{"formula": "La4ZnAs4O", "sg": "P-43m", "xc": "PBEsol", "unit-cell parameter a [angstrom]": 6.253, "ρ_calc [g/cm³]": 6.361, "average nearest-neighbor distance [angstrom]": 2.419, "shortest bond length from La to its first coordination sphere [angstrom]": 2.384, "longest La bond length in the first coordination shell [angstrom]": 2.384}
{"formula": "MnP-type iron arsenide", "case": "+1.2% (010) biaxial strain", "experimental value": "FeAs (orthorhombic MnP-type, Pnma): a = 5.442, b = 3.373, c = 6.028 Å (300 K, Pnma setting, diffraction, on the paper's own axes); unstrained FeAs (Pnma): density 7.83 g/cm³", "xc": "PBE", "unit-cell parameter a [angstrom]": 5.533, "length of lattice vector b [angstrom]": 3.241, "cell parameter along the c axis [angstrom]": 6.117, "ρ_calc [g/cm³]": 7.917, "average nearest-neighbor distance [angstrom]": 2.351, "shortest bond length from Fe to its first coordination sphere [angstrom]": 2.351}
{"formula": "In2Te3 (indium(III) telluride)", "sg": "Imm2", "case": "uniaxial strain ε = +1% along [001]", "experimental value": "unstrained In2Te3 (sphalerite, F-43m): density 5.8 g/cm³ (high-temperature form)", "xc": "PBE", "unit-cell parameter a [angstrom]": 4.456, "length of lattice vector b [angstrom]": 13.38, "cell parameter along the c axis [angstrom]": 6.451, "ρ_calc [g/cm³]": 5.288, "average nearest-neighbor distance [angstrom]": 2.808, "shortest bond length from Te to its first coordination sphere [angstrom]": 2.768}
{"formula": "Au2PbSnO4", "sg": "P-3m1", "case": "at a pressure of 5 GPa", "xc": "PBE", "unit-cell parameter a [angstrom]": 3.493, "cell parameter along the c axis [angstrom]": 12.59, "ρ_calc [g/cm³]": 9.787, "average nearest-neighbor distance [angstrom]": 2.086, "shortest bond length from Au to its first coordination sphere [angstrom]": 1.987, "longest Au bond length in the first coordination shell [angstrom]": 2.060}
{"formula": "CsFeW2O8", "sg": "P-3c1", "xc": "PBE+U", "unit-cell parameter a [angstrom]": 5.820, "cell parameter along the c axis [angstrom]": 16.80}
{"formula": "Ni4SiGe3", "sg": "Pmn21", "case": "-3% uniaxial strain along [001]", "xc": "r2SCAN", "unit-cell parameter a [angstrom]": 3.443, "length of lattice vector b [angstrom]": 10.66, "cell parameter along the c axis [angstrom]": 5.576, "ρ_calc [g/cm³]": 7.801, "average nearest-neighbor distance [angstrom]": 2.305, "shortest bond length from Si to its first coordination sphere [angstrom]": 2.257}
{"formula": "FeCoB2", "sg": "Amm2", "case": "-1% uniaxial strain along [100]", "xc": "PBE", "unit-cell parameter a [angstrom]": 2.972, "length of lattice vector b [angstrom]": 2.883, "cell parameter along the c axis [angstrom]": 7.331, "ρ_calc [g/cm³]": 7.212, "average nearest-neighbor distance [angstrom]": 1.965, "shortest bond length from B to its first coordination sphere [angstrom]": 1.826}
{"formula": "Rb2HfF6 (rubidium hexafluorohafnate)", "sg": "P-3m1", "experimental value": "a = 6.134, c = 4.815 Å (diffraction)", "xc": "PBE", "unit-cell parameter a [angstrom]": 6.219, "cell parameter along the c axis [angstrom]": 4.937, "ρ_calc [g/cm³]": 4.654, "average nearest-neighbor distance [angstrom]": 2.226}
{"formula": "YBaCuFeO5", "sg": "P4mm", "experimental value": "a = 3.871, c = 7.663 Å (powder XRD)", "xc": "PBEsol", "unit-cell parameter a [angstrom]": 3.856, "cell parameter along the c axis [angstrom]": 7.543, "ρ_calc [g/cm³]": 6.303, "average nearest-neighbor distance [angstrom]": 2.059, "shortest bond length from O to its first coordination sphere [angstrom]": 1.839, "longest O bond length in the first coordination shell [angstrom]": 1.966}
{"formula": "PbTiCl6", "sg": "Pmma", "xc": "rVV10", "unit-cell parameter a [angstrom]": 6.335, "length of lattice vector b [angstrom]": 10.80, "cell parameter along the c axis [angstrom]": 6.236, "ρ_calc [g/cm³]": 3.641, "average nearest-neighbor distance [angstrom]": 2.618}
{"formula": "ScTaSbP", "sg": "P-6m2", "case": "+2.4% uniaxial strain along [1-100]", "xc": "PBEsol", "unit-cell parameter a [angstrom]": 3.721, "cell parameter along the c axis [angstrom]": 13.15, "ρ_calc [g/cm³]": 8.111, "average nearest-neighbor distance [angstrom]": 2.596, "shortest bond length from Ta to its first coordination sphere [angstrom]": 2.479, "longest Ta bond length in the first coordination shell [angstrom]": 2.496}
{"formula": "CuGeO2", "sg": "Cmc21", "case": "-3% (001) biaxial strain", "xc": "PBE", "unit-cell parameter a [angstrom]": 3.841, "length of lattice vector b [angstrom]": 5.216, "cell parameter along the c axis [angstrom]": 9.387, "ρ_calc [g/cm³]": 5.940, "average nearest-neighbor distance [angstrom]": 1.933, "shortest bond length from Cu to its first coordination sphere [angstrom]": 1.962}
{"formula": "MoRu11", "sg": "R32", "xc": "PBE", "unit-cell parameter a [angstrom]": 4.725, "cell parameter along the c axis [angstrom]": 25.85, "ρ_calc [g/cm³]": 12.04, "average nearest-neighbor distance [angstrom]": 2.652}
{"formula": "MgCdTe2", "sg": "P-4m2", "case": "-2.4% uniaxial strain along [001]", "xc": "PBEsol", "unit-cell parameter a [angstrom]": 4.627, "cell parameter along the c axis [angstrom]": 6.282, "ρ_calc [g/cm³]": 4.839, "average nearest-neighbor distance [angstrom]": 2.788, "shortest bond length from Cd to its first coordination sphere [angstrom]": 2.812, "longest Cd bond length in the first coordination shell [angstrom]": 2.812}
{"formula": "PbH2GeO4", "sg": "I-42d", "case": "at a pressure of 6 GPa", "xc": "r2SCAN", "unit-cell parameter a [angstrom]": 7.270, "cell parameter along the c axis [angstrom]": 6.662, "ρ_calc [g/cm³]": 6.524, "average nearest-neighbor distance [angstrom]": 1.435}
{"formula": "TiMo", "sg": "Cmmm", "xc": "PBE", "unit-cell parameter a [angstrom]": 3.174, "length of lattice vector b [angstrom]": 4.668, "cell parameter along the c axis [angstrom]": 4.304, "ρ_calc [g/cm³]": 7.489, "average nearest-neighbor distance [angstrom]": 2.674, "shortest bond length from Ti to its first coordination sphere [angstrom]": 2.674}
{"formula": "CdZn2Te3", "sg": "P3m1", "case": "at a pressure of 2 GPa", "xc": "PBE", "unit-cell parameter a [angstrom]": 4.397, "cell parameter along the c axis [angstrom]": 10.87, "ρ_calc [g/cm³]": 5.713, "average nearest-neighbor distance [angstrom]": 2.668, "mean bond length between the Cd site and its 4 nearest neighbours [angstrom]": 2.785}
{"formula": "YAgV3O8", "sg": "P3m1", "xc": "PBE+U", "unit-cell parameter a [angstrom]": 5.891, "cell parameter along the c axis [angstrom]": 5.383}
{"formula": "NbZrO4", "sg": "P-4m2", "xc": "PBE", "unit-cell parameter a [angstrom]": 3.594, "cell parameter along the c axis [angstrom]": 5.174, "ρ_calc [g/cm³]": 6.166, "average nearest-neighbor distance [angstrom]": 2.059}
{"formula": "RuAgO3", "sg": "Fd-3m", "xc": "LDA", "unit-cell parameter a [angstrom]": 9.888, "ρ_calc [g/cm³]": 7.062, "average nearest-neighbor distance [angstrom]": 2.012}
{"formula": "Gd3CoPd2Ga3", "sg": "P-6", "xc": "PBE+U", "unit-cell parameter a [angstrom]": 7.308, "cell parameter along the c axis [angstrom]": 3.838}
{"formula": "Fe2CoNi", "sg": "Fm-3m", "case": "at a pressure of 3 GPa", "xc": "PBEsol", "unit-cell parameter a [angstrom]": 5.597, "ρ_calc [g/cm³]": 8.688, "average nearest-neighbor distance [angstrom]": 2.424, "shortest bond length from Fe to its first coordination sphere [angstrom]": 2.424, "longest Fe bond length in the first coordination shell [angstrom]": 2.424, "relative volume change [%]": -1.394}
{"formula": "AlBNSb", "sg": "Pmm2", "xc": "PBEsol", "unit-cell parameter a [angstrom]": 2.767, "length of lattice vector b [angstrom]": 3.780, "cell parameter along the c axis [angstrom]": 5.517, "ρ_calc [g/cm³]": 4.996, "average nearest-neighbor distance [angstrom]": 1.887}
{"formula": "ordered W0.5Mo0.5SSe", "sg": "Pm", "case": "+2% (001) biaxial strain", "xc": "r2SCAN+D3(BJ)", "unit-cell parameter a [angstrom]": 5.710, "length of lattice vector b [angstrom]": 3.299, "cell parameter along the c axis [angstrom]": 12.65, "ρ_calc [g/cm³]": 6.995, "average nearest-neighbor distance [angstrom]": 2.456, "shortest bond length from Mo to its first coordination sphere [angstrom]": 2.420}